Computed values

monoclinic BaSrCa<sub>4</sub>F<sub>12</sub> (C2/m)
functional: PBE
shear modulus (Hill average): 30.02 GPa
Young's modulus (Hill average): 78.73 GPa
highest zone-centre vibration of the computed cell: 348.0 cm⁻¹
energy of mixing from BaCa2F6 and SrCa2F6 in the Immm structure: 1.973 meV/atom

tetragonal Ba<sub>3</sub>SiO<sub>5</sub> (I4/mcm)
functional: PBE
volume: 17.6 Å³ per atom
experiment: volume = 16.62 Å³/atom (diffraction)

tetragonal CuSnO<sub>2</sub> (P4mm)
functional: PBE+D3
density of states within about 0.2 eV of the Fermi level: 0.318 states/eV per atom
mean Fermi velocity: 4.127 10⁵ m/s

Li3Mo2AlO6 (C2/m), (100) surface, 13.5 Å film
functional: LDA
surface energy: 2.65 J/m²

rhombohedral BiScO<sub>3</sub> (R3c)
functional: B3LYP
calculated widest gap near the Fermi level: 4.696 eV
calculated gap between filled and empty levels: 4.696 eV

Ga2AlP2Sb (I-4m2), (100) surface, 8.1 Å film
functional: HSE06@PBE
electron affinity: 3.80 eV

HgZnTe2 (R3m), (11-20) surface, 6.7 Å film
functional: RPBE
calculated band gap: 1.41 eV

rhombohedral B<sub>6</sub>P (R-3m), (10-11) surface plane, film 9.5 angstroms in thickness
functional: PBE
mean distance to the nearest neighbour: 1.756 Å
distance between the film's outermost nuclei: 9.028 Å